DFT results

[DFT (PBEsol)] vanadium aluminum carbide VAl3C3 (R3m): D_calc = 3.49 g/cc, energy above the convex hull of competing phases = 273 meV atom⁻¹, density of states at the Fermi level = 0.52 per eV per atom
[r2SCAN meta-GGA] Li7O2 (P-3m1): D_calc = 1.05 g/cc, energy above the convex hull of competing phases = 120 meV atom⁻¹, cohesive energy per atom = 3.06 eV/atom, density of states at the Fermi level = 0.18 per eV per atom
[r2SCAN meta-GGA] copper niobium tungsten oxide Cu4Nb3WO12 (Cm): K0 = 77 GPa
[r²SCAN+rVV10] B2O3 (R3): volume per atom = 16.6 A^3/atom [experiment: B2O3 (P3121): volume = 9.05 Å³/atom (diffraction)]
[r²SCAN+rVV10] yttrium cobalt selenide Y2Co2Se5 (Immm): formation energy from the elements = -1.25 eV/atom
[r2SCAN meta-GGA] B4 Be1 Cr1 Nb2 V5 (P4/mcc): K0 = 235 GPa
[r²SCAN+rVV10] niobium selenide NbSe (P21/m), spin polarisation off: volume per atom = 19.9 A^3/atom
[r²SCAN+rVV10] MnCH3PO3·H2O (Pnma): energy gain of the lowest magnetic state found (collinear or noncollinear) over the trial's own order = 0.0 meV per magnetic atom, frozen-geometry noncollinear (NCL) energy gain = 0.0 meV per magnetic atom, energy gain of noncollinear order over the lowest collinear state = 0.0 meV per magnetic atom, noncoplanar stabilization energy relative to the most stable coplanar or collinear spin configuration = 0.0 meV per magnetic atom, stabilisation of the most favourable collinear or non-collinear magnetic structure with respect to FM = 14 meV per magnetic atom, μ₀M (noncollinearity allowed) = 0.00 T
[r²SCAN+rVV10] cobalt gallium niobium sulfide CoGaNbS4 (P-4m2): formation energy from the elements = -0.84 eV/atom
[r²SCANh] Ba8 S2 Se5 (I4/mmm): formation energy from the elements = -2.25 eV/atom
[r2SCAN meta-GGA] CaSiAs2S6 (P1): D_calc = 2.61 g/cc, energy above the convex hull of competing phases = 42 meV atom⁻¹, cohesive energy per atom = 3.80 eV/atom
[r²SCAN+rVV10] mercury tungsten iodide HgWI6 (P42/mcm): volume per atom = 44.6 A^3/atom
[r²SCAN+rVV10] Os1 Sb1 Te1 (P21/c): D_calc = 10.88 g/cc, energy above the convex hull of competing phases = -15 meV atom⁻¹, cohesive energy per atom = 4.77 eV/atom [experiment: density = 10.96 g/cm³ (arsenopyrite type, 298 K, X-ray density)]
[r²SCAN+rVV10] barium magnesium antimonide BaMgSb2 (Pnma): D_calc = 5.19 g/cc, energy above the convex hull of competing phases = -5 meV atom⁻¹, cohesive energy per atom = 3.35 eV/atom, density of states at the Fermi level = 0.01 per eV per atom
[r2SCAN meta-GGA] Y2Zn2TaN5 (R-3m): volume per atom = 12.5 A^3/atom
[r2SCAN meta-GGA] manganese platinum hydride Mn3PtH (P-4m2): shear modulus of elasticity = 58 GPa, Young's modulus = 149 GPa
[r2SCAN meta-GGA] nickel aluminum oxide NiAl3O6 (P1): K0 = 244 GPa
[r2SCAN meta-GGA] TmMnB4 (Pbam): volume per atom = 9.4 A^3/atom
[r²SCAN+rVV10] cesium magnesium telluride Cs2Mg3Te4 (Ibam): net magnetic moment μ = 0.00 μB/atom
[r2SCAN meta-GGA] B1 I6 K3 (C2/m) (remark: with spin-orbit coupling): energy above the convex hull of competing phases = 53 meV atom⁻¹
[r2SCAN meta-GGA] Sc2PtAl intermetallic (P4/mmm): K0 = 109 GPa
[r²SCAN+rVV10] yttrium gallium phosphide Y2GaP3 (R3m): D_calc = 4.20 g/cc, energy above the convex hull of competing phases = 234 meV atom⁻¹, cohesive energy per atom = 4.92 eV/atom
[r2SCAN meta-GGA] TiBe6 (I4/mmm): formation energy from the elements = -0.10 eV/atom
[r²SCAN+rVV10] Li2BeSiO4 (I-4): net magnetic moment μ = 0.00 μB/atom
[r²SCAN+rVV10] NbCrP3 (Pmc21) (remark: the magnetic order is undecided): net magnetic moment μ = 0.00 μB/atom
[r2SCAN meta-GGA] Ba2Ni17 (R-3m): K0 = 119 GPa
[r²SCAN+rVV10] Nb2 O6 Se1 (P2): net magnetic moment μ = 0.00 μB/atom
[RPBE] calcium lanthanum samarium oxide Ca11La3Sm2O14 (P4mm), compare: mixture (remark: 4f levels left out): GGA-RPBE atomic volume = 16.61 A^3/atom, ΔEf (RPBE) = -2.516 eV/atom
[DFT (PBEsol)] Cu3Au-type Pd3Pb: K0 = 160 GPa
[r²SCAN+rVV10] rubidium copper palladium sulfide Rb2CuPd2S4 (Cmcm): volume per atom = 23.8 A^3/atom
[r2SCAN meta-GGA] lutetium iron silicide LuFeSi2 (Cmcm): D_calc = 7.46 g/cc, energy above the convex hull of competing phases = 64 meV atom⁻¹, cohesive energy per atom = 5.12 eV/atom, density of states at the Fermi level = 0.26 per eV per atom
[PBEsol+DMFT at 600 K with a fixed double counting, paramagnetic] Re6MnB3 (P63mc), double counting: fixed, kelvin: 600: DMFT gap in the paramagnetic phase = 0.0 eV, DMFT mass renormalization = 1.60, DMFT Sommerfeld coefficient per mole of formula units = 25.1 mJ/(mol K²), long-time local moment from DMFT = 1.30 μB, instantaneous local moment from dynamical mean-field theory = 2.33 μB